Computed values

At the PET-OMAD-S (machine-learned potential) level, ordered Sn0.5GeSi1.5N4 (Pm, no. 6) (remark: without LO-TO splitting) shows an ω_max(Γ) of 950 cm^-1.
According to r²SCAN+rVV10, antimony telluride (R-3m, no. 166) (-1.5% isotropic strain within the (0001) plane) (remark: without LO-TO splitting) has an ω_max(Γ) of 179 cm^-1. Measurements on unstrained Sb2Te3 (rhombohedral, R-3m) find a highest zone-centre phonon of 165 cm⁻¹ (Raman spectroscopy).
According to DFT-PBEsol, zabuyelite (lithium carbonate) (C2/c, no. 15) (remark: without LO-TO splitting) has an ω_max(Γ) of 1480 cm^-1. Measurements on it find a highest zone-centre phonon of 1468 cm⁻¹ (powder, ATR infrared spectroscopy).
At the MACE-MPA-0 (machine-learned potential) level, Pb2SnTiO6 (lead tin titanium oxide) (P4/mmm, no. 123) (remark: without LO-TO splitting) shows an ω_max(Γ) of 704 cm^-1.
At the rigid-ion Morse (force field) level, ordered BaZr0.5Ti0.5O3 (P4mm, no. 99) (remark: doubtful; without LO-TO splitting) shows an ω_max(Γ) of 856 cm^-1.
According to DFT-PBEsol, tetragonal BaTiO3 (P4mm) (-0.5% biaxial strain in the (100) plane) (remark: without LO-TO splitting) has an ω_max(Γ) of 514 cm^-1. Experimentally, unstrained BaTiO3 (P4mm) has a highest zone-centre phonon of 519 cm⁻¹ (polycrystal, Raman).
According to MACE-MPA-0 (machine-learned potential), KLaSn2O6 (potassium lanthanum tin oxide) (P4/mmm, no. 123) (remark: without LO-TO splitting) has an ω_max(Γ) of 704 cm^-1.
According to PET-OMAD-S (machine-learned potential), ordered Ge1.5Si1.5N4 (R3, no. 146) (remark: without LO-TO splitting) has an ω_max(Γ) of 894 cm^-1.
At the DFT-PBEsol level, TiMoN2 (P63/mmc) (at 4 GPa) (remark: without LO-TO splitting) shows an ω_max(Γ) of 638 cm^-1.
At the PET-OMat-S (machine-learned potential) level, Bi2S3Sb (P-3m1, no. 164) (remark: without LO-TO splitting) shows an ω_max(Γ) of 209 cm^-1.
According to DFT-PBEsol, ordered Ga0.5Al0.5P (P3m1, no. 156) (remark: without LO-TO splitting) has an ω_max(Γ) of 436 cm^-1.
At the DFT (LDA) level, CdGaAlSe4 (I-4) (remark: without LO-TO splitting) shows an ω_max(Γ) of 377 cm^-1.